Compound & Symmetry & Case & Method & Result & measured \\
\hline
K$_2$PtS$_2$ (potassium platinum sulfide) & Immm, #71 & - & Boltzmann equation in r2SCAN & off-diagonal fraction κ$_{OD}$/κ$_L$ at 300 K (BTE, r2SCAN) 3 %; average lattice thermal conductivity at 300 K (r2SCAN) 3.86 W/(m·K); highest-to-lowest directional ratio of lattice thermal conductivity κ$_l$ at 300 K obtained by solving the BTE with r2SCAN force constants 4.59; smallest eigenvalue of the κ$_L$ tensor at 300 K (r2SCAN-BTE) 1.75 W/(m·K); average phonon broadening relative to mode frequency at 300 K from the BTE with the r2SCAN functional 2.0 % & - \\
Hg$_2$GeS$_4$ & I-42m, #121 & - & r2SCAN & off-diagonal fraction κ$_{OD}$/κ$_L$ at 300 K (BTE, r2SCAN) 18 %; highest-to-lowest directional ratio of lattice thermal conductivity κ$_l$ at 300 K obtained by solving the BTE with r2SCAN force constants 1.13; smallest eigenvalue of the κ$_L$ tensor at 300 K (r2SCAN-BTE) 0.55 W/(m·K); average phonon broadening relative to mode frequency at 300 K from the BTE with the r2SCAN functional 5.8 %; r2SCAN Boltzmann-transport lattice thermal conductivity κ$_l$ along the best-conducting direction at 300 K 0.63 W/(m·K); phonon mean free path at which the normalized cumulative κ$_L$ reaches 0.5 (BTE with r2SCAN, T = 300 K) 18.0 nm & - \\
LaCuTeS & P2$_1$/c, #14 & - & r2SCAN & off-diagonal fraction κ$_{OD}$/κ$_L$ at 300 K (BTE, r2SCAN) 8 %; lattice thermal conductivity anisotropy κ$_{max}$/κ$_{min}$ at 300 K (r2SCAN) 1.6; r2SCAN phonon thermal conductivity κ$_{ph}$ in the direction of poorest heat conduction at 300 K 1.38 W/(m·K); mean phonon Γ/ω (r2SCAN, 300 K) 2.3 %; r2SCAN Boltzmann-transport lattice thermal conductivity κ$_l$ along the best-conducting direction at 300 K 2.24 W/(m·K); phonon mean free path at which the normalized cumulative κ$_L$ reaches 0.5 (BTE with r2SCAN, T = 300 K) 27.8 nm & - \\
Ba2Cu2ThS5 & C2/m & - & r2SCAN & off-diagonal fraction κ$_{OD}$/κ$_L$ at 300 K (BTE, r2SCAN) 7 %; lattice thermal conductivity anisotropy κ$_{max}$/κ$_{min}$ at 300 K (r2SCAN) 1.6; r2SCAN phonon thermal conductivity κ$_{ph}$ in the direction of poorest heat conduction at 300 K 1.49 W/(m·K); mean phonon Γ/ω (r2SCAN, 300 K) 3.9 %; r2SCAN Boltzmann-transport lattice thermal conductivity κ$_l$ along the best-conducting direction at 300 K 2.40 W/(m·K); phonon mean free path at which the normalized cumulative κ$_L$ reaches 0.5 (BTE with r2SCAN, T = 300 K) 24.5 nm & - \\
Y$_4$N$_2$S$_3$ & C2/m, #12 & - & Boltzmann equation in r2SCAN & off-diagonal fraction κ$_{OD}$/κ$_L$ at 300 K (BTE, r2SCAN) 1 %; average lattice thermal conductivity at 300 K (r2SCAN) 9.3 W/(m·K); highest-to-lowest directional ratio of lattice thermal conductivity κ$_l$ at 300 K obtained by solving the BTE with r2SCAN force constants 2.10; smallest eigenvalue of the κ$_L$ tensor at 300 K (r2SCAN-BTE) 6.59 W/(m·K); average phonon broadening relative to mode frequency at 300 K from the BTE with the r2SCAN functional 1.0 % & - \\
tantalum pentoxide & I4$_1$/amd, #141 & temperature: 300 & r2SCAN & off-diagonal fraction κ$_{OD}$/κ$_L$ at 300 K (BTE, r2SCAN) 12 %; four-phonon (4ph) share of scattering among the phonons responsible for heat transport at 300 K from the Peierls–Boltzmann equation in r2SCAN 13 % & - \\
Y$_2$OS$_2$ & P2$_1$/c, #14 & - & r2SCAN & off-diagonal fraction κ$_{OD}$/κ$_L$ at 300 K (BTE, r2SCAN) 8 %; highest-to-lowest directional ratio of lattice thermal conductivity κ$_l$ at 300 K obtained by solving the BTE with r2SCAN force constants 1.36; smallest eigenvalue of the κ$_L$ tensor at 300 K (r2SCAN-BTE) 3.36 W/(m·K); average phonon broadening relative to mode frequency at 300 K from the BTE with the r2SCAN functional 1.4 %; r2SCAN Boltzmann-transport lattice thermal conductivity κ$_l$ along the best-conducting direction at 300 K 4.57 W/(m·K); phonon mean free path at which the normalized cumulative κ$_L$ reaches 0.5 (BTE with r2SCAN, T = 300 K) 36.4 nm & - \\
inverse spinel Mg2TiO4 & Imma & - & Boltzmann equation in r2SCAN & off-diagonal fraction κ$_{OD}$/κ$_L$ at 300 K (BTE, r2SCAN) 18 %; average lattice thermal conductivity at 300 K (r2SCAN) 5.13 W/(m·K); highest-to-lowest directional ratio of lattice thermal conductivity κ$_l$ at 300 K obtained by solving the BTE with r2SCAN force constants 3.07; smallest eigenvalue of the κ$_L$ tensor at 300 K (r2SCAN-BTE) 2.83 W/(m·K); average phonon broadening relative to mode frequency at 300 K from the BTE with the r2SCAN functional 7.1 % & - \\
CaZn$_2$P$_2$ (calcium zinc phosphide) & P-3m1, #164 & - & Boltzmann equation in r2SCAN & off-diagonal fraction κ$_{OD}$/κ$_L$ at 300 K (BTE, r2SCAN) 2 %; average lattice thermal conductivity at 300 K (r2SCAN) 6.33 W/(m·K); highest-to-lowest directional ratio of lattice thermal conductivity κ$_l$ at 300 K obtained by solving the BTE with r2SCAN force constants 1.47; smallest eigenvalue of the κ$_L$ tensor at 300 K (r2SCAN-BTE) 4.81 W/(m·K); average phonon broadening relative to mode frequency at 300 K from the BTE with the r2SCAN functional 2.4 % & thermal conductivity = 3.3 W/(m K) (295 K, experimental lattice thermal conductivity) \\
CaNb$_2$O$_3$(PO$_4$)$_2$ & C2/c, #15 & - & Boltzmann equation in r2SCAN & off-diagonal fraction κ$_{OD}$/κ$_L$ at 300 K (BTE, r2SCAN) 24 %; orientation-averaged phonon thermal conductivity at 300 K from r²SCAN Boltzmann transport calculations 2.90 W/(m·K); lattice thermal conductivity anisotropy κ$_{max}$/κ$_{min}$ at 300 K (r2SCAN) 1.7; r2SCAN phonon thermal conductivity κ$_{ph}$ in the direction of poorest heat conduction at 300 K 2.10 W/(m·K); mean phonon Γ/ω (r2SCAN, 300 K) 2.6 % & - \\
Tb$_3$ONSe$_2$ & C2/m, #12 & - & Boltzmann equation in r2SCAN & off-diagonal fraction κ$_{OD}$/κ$_L$ at 300 K (BTE, r2SCAN) 3 %; orientation-averaged phonon thermal conductivity at 300 K from r²SCAN Boltzmann transport calculations 4.47 W/(m·K); lattice thermal conductivity anisotropy κ$_{max}$/κ$_{min}$ at 300 K (r2SCAN) 2.1; r2SCAN phonon thermal conductivity κ$_{ph}$ in the direction of poorest heat conduction at 300 K 3.16 W/(m·K); mean phonon Γ/ω (r2SCAN, 300 K) 1.0 % & - \\
AlAsO4 & P3121 & - & Boltzmann equation in r2SCAN & off-diagonal fraction κ$_{OD}$/κ$_L$ at 300 K (BTE, r2SCAN) 9 %; average lattice thermal conductivity at 300 K (r2SCAN) 4.65 W/(m·K); highest-to-lowest directional ratio of lattice thermal conductivity κ$_l$ at 300 K obtained by solving the BTE with r2SCAN force constants 2.02; smallest eigenvalue of the κ$_L$ tensor at 300 K (r2SCAN-BTE) 3.47 W/(m·K); average phonon broadening relative to mode frequency at 300 K from the BTE with the r2SCAN functional 1.9 % & - \\
alpha-lanthanum disulfide & P2$_1$/c, #14 & - & r2SCAN & off-diagonal fraction κ$_{OD}$/κ$_L$ at 300 K (BTE, r2SCAN) 5 %; highest-to-lowest directional ratio of lattice thermal conductivity κ$_l$ at 300 K obtained by solving the BTE with r2SCAN force constants 1.22; four-phonon (4ph) share of scattering among the phonons responsible for heat transport at 300 K from the Peierls–Boltzmann equation in r2SCAN 5 % & - \\
calcite-type scandium borate & - & - & r2SCAN & off-diagonal fraction κ$_{OD}$/κ$_L$ at 300 K (BTE, r2SCAN) 2 %; highest-to-lowest directional ratio of lattice thermal conductivity κ$_l$ at 300 K obtained by solving the BTE with r2SCAN force constants 1.07; smallest eigenvalue of the κ$_L$ tensor at 300 K (r2SCAN-BTE) 17.16 W/(m·K); average phonon broadening relative to mode frequency at 300 K from the BTE with the r2SCAN functional 1.1 %; r2SCAN Boltzmann-transport lattice thermal conductivity κ$_l$ along the best-conducting direction at 300 K 18.33 W/(m·K); phonon mean free path at which the normalized cumulative κ$_L$ reaches 0.5 (BTE with r2SCAN, T = 300 K) 33.0 nm & - \\
Sr$_3$GaN$_3$ (strontium gallium nitride) & P6$_3$/m, #176 & - & r2SCAN & off-diagonal fraction κ$_{OD}$/κ$_L$ at 300 K (BTE, r2SCAN) 4 %; highest-to-lowest directional ratio of lattice thermal conductivity κ$_l$ at 300 K obtained by solving the BTE with r2SCAN force constants 1.52; smallest eigenvalue of the κ$_L$ tensor at 300 K (r2SCAN-BTE) 4.43 W/(m·K); average phonon broadening relative to mode frequency at 300 K from the BTE with the r2SCAN functional 2.2 %; r2SCAN Boltzmann-transport lattice thermal conductivity κ$_l$ along the best-conducting direction at 300 K 6.74 W/(m·K); phonon mean free path at which the normalized cumulative κ$_L$ reaches 0.5 (BTE with r2SCAN, T = 300 K) 46.5 nm & - \\
RBBF & R-3c, #167 & - & Boltzmann equation in r2SCAN & off-diagonal fraction κ$_{OD}$/κ$_L$ at 300 K (BTE, r2SCAN) 9 %; average lattice thermal conductivity at 300 K (r2SCAN) 3.62 W/(m·K); average phonon broadening relative to mode frequency at 300 K from the BTE with the r2SCAN functional 3.9 % & - \\